First-principles data

Crystal & Symmetry & Functional & Result & measured \\
\hline
barium manganese bismuth arsenide (Ba2Mn2BiAs3) & Imm2, orthorhombic & r2SCAN & formation energy per atom -0.93 eV/atom & - \\
barium copper hydride (Ba7Cu3H17) & P6_3mc, hexagonal & r2SCAN & ρ 4.34 g/cm^3; ΔE vs. competing phases 0 meV per atom; cohesive energy (E_coh) 2.95 eV/atom & - \\
radium zirconium sulfide (RaZrS3) & Cmc2_1, orthorhombic & r2SCAN+rVV10 & net magnetic moment μ 0.00 μB per atom & - \\
lithium manganese fluoride (LiMnF3) & Fddd, orthorhombic & r2SCAN & cell volume per atom 12.2 Å3/atom & - \\
cerium gadolinium ruthenium carbide (CeGdRu6C2) & Fm-3m, cubic & r2SCAN & bulk modulus B0 233 GPa & - \\
potassium copper oxide (K3CuO2) & P4_2/mnm, tetragonal & PBE & net magnetic moment μ 0.00 μB per atom & - \\
β-Ca2SiO4 & - & r2SCAN & high-frequency dielectric constant ε∞ (r2SCAN) 3.09 & - \\
cubic perovskite SnSrO3 & - & r2SCAN & cell volume per atom 13.4 Å3/atom & SnSrO3 (Pnma): volume 13.07 Å³/atom (diffraction) \\
MgPo & F-43m, cubic & r2SCAN+rVV10 & bulk modulus B0 33 GPa & - \\
Lu-Rh-Sn compound LuRhSn & Pnma, orthorhombic & r2SCAN & net magnetic moment μ 0.00 μB per atom & - \\
Ti-Mn-Ga compound TiMnGa & Imma, orthorhombic & r2SCAN & calculated bandgap energy 0.00 eV & - \\
Ti4PtBi2 & I4/mcm & r2SCAN & net magnetic moment μ 0.57 μB per atom & - \\
vanadium tungsten oxide (VWO4) & C2/m, monoclinic & r2SCAN+rVV10 & cell volume per atom 10.5 Å3/atom & - \\
hematophanite (Fe3Pb4O8Cl) & - & r2SCAN+U & max. atomic moment 3.88 μ_B; net magnetization 0.00 T; energy gain of the FM state over the most stable alternative spin configuration -262 meV per magnetic atom & ordered moment 3.94 μB (for Fe, 10 K, neutron powder diffraction) \\
nickel cobalt molybdenum oxide (NiCoMoO6) & P312, trigonal & HSE06 & bandgap calculated with the HSE06 hybrid functional 2.02 eV & - \\
orthorhombic LuLaO3 & - & r2SCANh & cell volume per atom 14.6 Å3/atom & - \\